DFT results

Crystal, Symmetry, System, Functional, Remark, Result, lab value
VCu3, Pmmn, -, OFR2, doubtful: it includes the strain energy of another functional's geometry, energy relative to the P4/mmm structure 85.04 meV/atom, -
K2ScInO4, P-6m2, under biaxial strain of -1% in the (0001) plane, HSE06 hybrid DFT, -, mean electron mass 0.50 m_e, -
Ag2O3, Fdd2, +2% biaxial strain in the (100) plane, MACE-MPA-0 (machine-learned potential), -, volume 13.7 Å³/atom, unstrained Ag2O3 (Fdd2): volume = 12.36 Å³/atom (diffraction)
KAuCdS2, P2/c, [100] axis strained uniaxially by +0.5%, HSE06 hybrid DFT, -, "calculated smallest direct gap 3.467 eV; hole mass (harmonic mean over directions) 0.918 m_e; energy relative to the unstrained cell 0.027 meV/atom; uniaxial stress, positive in tension 0.109 GPa", -
V4FeS4, I4/m, -, PBEsol+DMFT, -, largest lasting moment of a d shell in the paramagnet 2.306 μB; largest instantaneous moment of a d shell 2.655 μB, -
Pb5Ge6C, Pm, -, rSCAN, -, calculated band gap 0.00 eV, -
Mn5S6, P-31c, -, GGA-PBEsol, not the ground state, volume 13.5 Å³/atom, -
CeAg3Bi2, P-3m1, -, GGA-PBEsol, -, volume 23.5 Å³/atom, -
Ru3RhPt2, P3m1, -, HSE06 hybrid DFT, -, density of states within about 0.2 eV of the Fermi level 0.763 states/eV per atom, -
LaPdMnGe2, I-4m2, spins parallel, r2SCAN meta-GGA, -, net moment 0.82 μB/atom, -
Cu2ZnTiS4, I-4, -, TASK, -, hole mass (harmonic mean over directions) 1.324 m_e, -
Ca2YS3, P-3m1, -, HSE06 hybrid DFT, -, lowest optical phonon at the zone centre (negative if imaginary) 119.8 cm⁻¹, -